Simulation summary

We ran HISS on tulameenite (FePt2Cu) and found that its volume is 14.1 Å³ per atom. When unstrained SiO2 (C2221) is measured, the volume is 15.08 Å³/atom (diffraction). We ran PET-OMat-S (machine-learned potential) on orthorhombic tridymite (SiO2) (C2221, #20) (-0.5% isotropic strain within the (001) plane) and found that its volume is 15.5 Å³ per atom. We ran optB88-vdW on CaLaAu2 intermetallic (Fm-3m, #225) and found that its volume is 25.2 Å³ per atom. When Hg3As2I2 (C2/m) is calculated with rVV10, the volume is 32.7 Å³ per atom. We ran DFT (PBEsol) on Ta3Cu intermetallic (Cmmm, #65) and found that its volume is 16.2 Å³ per atom. When Ge2SiC (P-4m2, #115) (ε_[110] = +1.5%, uniaxial) is calculated with DFT-LDA, the volume is 16.1 Å³ per atom. When Li2MgH4 (lithium magnesium hydride) (I4/mmm, #139) is calculated with HSE06 hybrid DFT, the volume is 10.3 Å³ per atom. We ran PET-MAD-S 1.6 (machine-learned potential) on InGaBSb3 (Cc, #9) and found that its volume is 26.3 Å³ per atom. In experiments on unstrained Al2O3 (R-3c), the volume is 8.47 Å³/atom (diffraction). We ran PET-OMat-S (machine-learned potential) on Al2O3 (aluminum oxide) (Cmc21, #36) (+1% isotropic strain within the (001) plane) and found that its volume is 13.7 Å³ per atom. We ran rSCAN on Pt3Rh (Pm-3m) and found that its volume is 14.9 Å³ per atom. When NiNbAl2 intermetallic (P4/mmm, #123) is calculated with PET-OMAD-S (machine-learned potential), the volume is 14.3 Å³ per atom. Experimentally, NbCo2Ga (Fm-3m) has a volume of 13.17 Å³/atom (diffraction). When NbCo2Ga intermetallic (I4/mmm, #139) is calculated with MACE-MPA-0 (machine-learned potential), the volume is 13.1 Å³ per atom. When TaV2N3 (R32) is calculated with DFT-LDA, the volume is 9.0 Å³ per atom. We ran r2SCAN meta-GGA on FrAg3S2 (P-3m1) and found that its volume is 32.4 Å³ per atom. When Cu2CdGeTe4 (I-42m) (+0.8% uniaxial strain along [001]) is calculated with PET-OMat-S+D3(BJ) (machine-learned potential), the volume is 28.2 Å³ per atom. We ran MACE-MPA-0 (machine-learned potential) on Cs2ZnF5 (P4/mmm) (-2% biaxial strain in the (001) plane) and found that its volume is 24.1 Å³ per atom.